Pb2SSe (P4/nmm), (110) surface, 12.3 Å film | r²SCAN+SOC | ionization potential 4.60 eV
(110)-oriented PS₄Sr surface (P-1, no. 2), 10.8 Å thick | r2SCAN meta-GGA | ionization potential 6.28 eV
InGa3PAs3 (R3m), (11-20) surface, 10.1 Å film | r2SCAN meta-GGA | ionization potential 5.21 eV
(001)-oriented AgF₄Pd surface (P2₁/c, no. 14), 11.2 Å thick | HISS+SOC | ionization potential 8.32 eV
nickel(IV) oxide (NiO₂) (P6₃mc, no. 186), sheet, 2-layer slab | rev-vdW-DF2 | ionization potential 8.46 eV
(010)-oriented BBr₃Cl₂Sc₄ surface (C2/m, no. 12), 3.6 Å thick | HSE06 hybrid DFT | ionization potential 3.36 eV
YClBr2 (C2/m), sheet, 5 layers | rVV10 | ionization potential 7.39 eV
(110)-oriented ordered CdSe₀.₅Te₀.₅ surface (I-42d, no. 122), 4.4 Å thick | HSEsol | ionization potential 6.12 eV
strontium orthogermanate (Sr₂GeO₄) (Fddd, no. 70), (010) slab, 10.4 Å thick | optB86b-vdW | ionization potential 5.34 eV
hafnium(IV) oxide (HfO₂) (Pmn2₁, no. 31), (010) slab, 10.2 Å thick | r2SCAN meta-GGA | ionization potential 8.18 eV
cadmium hexafluorozirconate (CdZrF₆) (Fm-3m, no. 225), (001) slab, 12.7 Å thick | r2SCAN meta-GGA | ionization potential 9.96 eV
(010)-oriented SSe₂Te₂Zn₅ surface (Cm, no. 8), 8.2 Å thick | HISS | ionization potential 6.37 eV
SnTe₂Zn (P6₃mc, no. 186), sheet, 1-layer | HISS (remark: doubtful) | ionization potential 6.46 eV
TlCNS (Pbcm), (010) surface, 13.3 Å film | r2SCAN meta-GGA | ionization potential 5.89 eV
(11-20)-oriented AsGa₂In₂N₃ surface (P3m1, no. 156), 3.5 Å thick | r2SCAN meta-GGA | ionization potential 5.58 eV
MoS₂Se₂W (Pmc2₁, no. 26), sheet, 1-layer | HSE12 | ionization potential 6.01 eV
(100)-oriented F₄La₂S₂Sr surface (I4/mmm, no. 139), 4.0 Å thick | MS0 | ionization potential 5.78 eV
ScSe₂ (P-1, no. 2), sheet, 3-layer slab | DFT-LDA | ionization potential 6.22 eV
plumbic oxide (PbO₂) (Pnma, no. 62), (001) slab, 5.6 Å thick | r2SCAN meta-GGA | ionization potential 7.52 eV
(100)-oriented ClHfSe₂Tl surface (P2₁/m, no. 11), 8.2 Å thick | DFT (PBEsol) | ionization potential 5.43 eV
germanium(II) selenide (GeSe) (R-3m, no. 166), sheet, 1-layer | rVV10 (remark: doubtful) | ionization potential 5.74 eV; vs expt.: GeSe (orthorhombic layered, Pnma): ionisation energy = 5.48 eV (XPS)
(100)-oriented Ag₂BInS₄ surface (I-4, no. 82), 8.3 Å thick | r²SCAN+D4 | ionization potential 5.84 eV
(010)-oriented Pb₅S₂SeTe₂ surface (Imm2, no. 44), 12.4 Å thick | DFT-LDA | ionization potential 4.73 eV
(11-20)-oriented Al₂MoN₄W surface (P3m1, no. 156), 4.5 Å thick | TASK | ionization potential 2.91 eV